monoclinic PbLiBr3 (space group P2_1/m, monoclinic), Ga_Pb, 1 in 6 by DFT-PBEsol (remark: doubtful: it relaxed to a cell whose proportions differ from the given one's by over 8%) => theoretical widest gap near the Fermi level 1.244 eV, theoretical gap between filled and empty levels 0.150 eV
vysotskite (PdS) (space group P42/m), Sc substituting for Pd (site 3 of 3), 1 in 16 by DFT-HSE06 => theoretical widest gap near the Fermi level 0.904 eV, theoretical gap between filled and empty levels 0.000 eV; vs expt.: PdS (P42/m): band gap 1.6 eV (approximate, n-type)
delafossite GaCuO2 by DFT-HSE06 => theoretical widest gap near the Fermi level 2.418 eV, theoretical gap between filled and empty levels 2.418 eV; vs expt.: band gap 2.55 eV (powder, optical absorption)
rhombohedral RuLaBa2O6 (space group R-3, rhombohedral), Rb_Ba, 1 in 6 by DFT-HSE06 (remark: not the ground state) => theoretical widest gap near the Fermi level 0.773 eV, theoretical gap between filled and empty levels 0.318 eV, net spin moment of the cell 8 μB, largest spin moment on one atom 2.186 μB
monoclinic NbOBrI2 (space group C2, monoclinic), Vac_Br⁰, 30-atom cell by PBE0 (remark: doubtful) => theoretical widest gap near the Fermi level 1.117 eV
rhombohedral Sn3TiS6Se2 (space group R-3m, rhombohedral) by DFT (LDA) => theoretical widest gap near the Fermi level 0.204 eV, theoretical gap between filled and empty levels 0.204 eV
orthorhombic HfLaNO2 (space group I2_12_12_1, orthorhombic) by DFT-HSE06 => theoretical widest gap near the Fermi level 3.545 eV, theoretical gap between filled and empty levels 3.545 eV; vs expt.: HfLaNO2 (Pnma): band gap 3.35 eV
rhombohedral TaCu3S3Te (space group R3m, rhombohedral), O_i⁰, 32-atom cell by DFT-PBEsol => theoretical widest gap near the Fermi level 1.343 eV, theoretical gap between filled and empty levels 1.343 eV
trigonal InSiS3 (space group P-31m, trigonal) by HSE06+D3(BJ) => theoretical widest gap near the Fermi level 2.150 eV, theoretical gap between filled and empty levels 2.150 eV
tetragonal Cd2SSe (space group P-4m2, tetragonal), Vac_S⁰, 32-atom cell by DFT-r2SCAN => theoretical widest gap near the Fermi level 1.611 eV, theoretical gap between filled and empty levels 1.611 eV
rhombohedral Ni2SrAs2O8 (space group R-3, rhombohedral), N_O (4-fold site), 1 in 32 by GW (G0W0@r²SCAN) => theoretical widest gap near the Fermi level 2.973 eV, theoretical gap between filled and empty levels 2.973 eV
cubic ThS2 (space group Fm-3m, cubic), Th_i⁰, 48-atom cell by revPBE0 (remark: doubtful) => theoretical widest gap near the Fermi level 1.999 eV